{"compound": "SnYSe2Cl", "space_group": "Pnma, orthorhombic", "system": "spin-unpolarized", "method": "DFT-PBE", "V/N [Å3/atom]": 31.8}
{"compound": "double perovskite NbNdBa2O6", "method": "DFT-r2SCAN", "V/N [Å3/atom]": 15.9, "expt.": "volume = 15.69 Å³/atom (diffraction)"}